compound	symmetry	system	lab value	method	polycrystalline longitudinal elastic wave velocity vl [km s⁻¹]	polycrystalline shear wave velocity [km s⁻¹]	θD^el [K]
AgAl5Te8	F-43m, No. 216	-	-	PET-MAD-S 1.6 (machine-learned potential)	3.918	1.922	210.8
SnS	Fm-3m	on the lattice of SnSe	unstrained SnS (Pnma): longitudinal speed of sound = 3.715 km/s (ultrasonic pulse echo), transverse speed of sound = 1701 m/s (ultrasonic pulse echo); unstrained SnS (orthorhombic, Pnma): Debye temperature = 270 K (80 K)	DFT (PBE)	3.842	2.354	255.7
B20 CoSi	P213	-	Debye temperature = 625 K (single crystal, from elastic constants, from measured low-temperature elastic constants)	DFT (PBEsol)	7.779	4.318	651.0
SnSi7	P-43m, No. 215	constrained to the GeSi7 lattice	-	GFN1-xTB (tight binding)	7.164	3.599	427.0
TcO3 (technetium trioxide)	Pm-3m, No. 221	-	-	PET-MAD-S 1.6 (machine-learned potential)	9.231	5.226	735.9
InGaPAs	I2_12_12_1, No. 24	-	-	DFT (PBE)	4.723	2.711	306.9
B2 ScCd	Pm-3m, No. 221	at 1 GPa	-	CHGNet 0.3.0 (machine-learned potential)	3.184	1.120	135.3
WO	Pm-3m	-	-	MACE-MPA-0 (machine-learned potential)	3.988	1.789	248.0
GaSb (gallium antimonide)	F-43m, No. 216	constrained to the InSb lattice	unstrained GaSb (zincblende, F-43m): Debye temperature = 269 K (calorimetric, low-temperature limit)	PET-OMat-S (machine-learned potential)	3.162	2.183	213.2
Cu3Au-type NbIr3	-	-	-	MACE-MPA-0 (machine-learned potential)	5.939	3.326	445.0
NbN	Fm-3m	-	Debye temperature = 363 K (calorimetric, heat capacity); NbN (hexagonal epsilon-NbN, P63/mmc): longitudinal speed of sound = 8.77 km/s (ceramic, 300 K, ultrasonic interferometry), transverse speed of sound = 4.91 km/s (ceramic, 300 K, ultrasonic interferometry)	MACE-MPA-0 (machine-learned potential)	7.220	2.812	426.6
Nb6AlAs	Pm-3, No. 200	-	-	PET-MAD-S 1.6 (machine-learned potential)	5.293	2.849	366.5